TaW2Nb in F-43m (on the lattice of TaW2Mo) was studied in PBE, where its density of states within about 0.2 eV of the Fermi level equals 0.616 states/eV per atom and its mean Fermi velocity equals 7.564 10⁵ m/s.

wurtzite AlN in P63mc (+2.4% uniaxial strain along [1-100]) was studied in MACE-MPA-0+D3(BJ) (machine-learned potential), where its energy relative to the unstrained cell equals 5.569 meV/atom and its uniaxial stress, positive in tension equals 7.202 GPa.

Within LDA, HfNiGe in F-43m is found to have an elastic constant C44 of 97.59 GPa, a Poisson's ratio (Hill average) of 0.265, a longitudinal speed of sound in a polycrystal of 5.230 km/s, a transverse speed of sound in a polycrystal of 2.959 km/s and an elastic Debye temperature of 391.0 K.

Within MACE-MPA-0 (machine-learned potential), fluorite-type AuGa2 is found to have a volume of 20 Å³/atom. Experimentally, it has a volume of 18.57 Å³/atom (diffraction).

Within r2SCAN, VZn3 in Pm-3m (at 8 GPa) is found to have a density of states within about 0.2 eV of the Fermi level of 0.426 states/eV per atom and a mean Fermi velocity of 4.086 10⁵ m/s.

B1 strontium telluride (+1.2% equibiaxial strain in (110)) was studied in WC, where its hole mass (harmonic mean over directions) equals 0.333 m_e.

cristobalite-type boron phosphate in I-4 (+1.5% (001) biaxial strain, out-of-plane dimension fixed) was studied in PBEsol, where its mean electron mass equals 0.58 m_e.

Within PBE, B2 MgAu in Pm-3m is found to have a density of states within about 0.2 eV of the Fermi level of 0.280 states/eV per atom, a mean Fermi velocity of 12.99 10⁵ m/s, a Drude plasma energy (mean over directions) of 8.696 eV and a resistivity times mean free path, ρλ (mean over directions) of 8.934 10⁻¹⁶ Ω m².